compound & space group & case & observed & method & result \\
\hline
BeZnI$_{4}$ & No. 5 & Se on the I site, 1 in 24 & - & HISS & calculated largest gap near E$_{F}$ 2.271 eV; calculated E$_{LUMO}$ − E$_{HOMO}$ 2.215 eV; total magnetic moment per cell 1 Bohr magnetons; max. atomic spin moment m$_{s}$ 0.459 Bohr magnetons \\
cubic barium zirconate & - & - & band gap 5.0 eV (perovskite, powder, optical spectroscopy) & HSE06 hybrid DFT & calculated largest gap near E$_{F}$ 4.703 eV; calculated E$_{LUMO}$ − E$_{HOMO}$ 4.703 eV \\
antiferroelectric NaCN & Pmmn & - & - & HSE06 hybrid DFT & calculated largest gap near E$_{F}$ 6.877 eV; calculated E$_{LUMO}$ − E$_{HOMO}$ 6.877 eV \\
Pb$_{3}$S$_{2}$Se & No. 15 & Sb on the Se site, 1 in 6 & - & r2SCAN+rVV10 & calculated largest gap near E$_{F}$ 0.373 eV; calculated E$_{LUMO}$ − E$_{HOMO}$ 0.000 eV \\
In$_{5}$Al$_{3}$P$_{7}$Sb & No. 6 & - & - & HSE06 hybrid DFT & calculated largest gap near E$_{F}$ 1.449 eV; calculated E$_{LUMO}$ − E$_{HOMO}$ 1.449 eV \\
LaY$_{2}$LuO$_{6}$ & No. 146 & Al on the Y site (site 1 of 2), 1 in 6 & - & B3LYP & calculated largest gap near E$_{F}$ 5.941 eV; calculated E$_{LUMO}$ − E$_{HOMO}$ 5.941 eV \\
Li$_{3}$H$_{3}$N$_{2}$ & No. 6 & - & - & DD-r2SCANH & calculated largest gap near E$_{F}$ 4.699 eV; calculated E$_{LUMO}$ − E$_{HOMO}$ 4.699 eV \\
GeSiO4 & I-4 & In substituting for Si, 12.5% In & - & HSE06 hybrid DFT & calculated largest gap near E$_{F}$ 5.117 eV; calculated E$_{LUMO}$ − E$_{HOMO}$ 0.708 eV; total magnetic moment per cell 1 Bohr magnetons; max. atomic spin moment m$_{s}$ 0.189 Bohr magnetons \\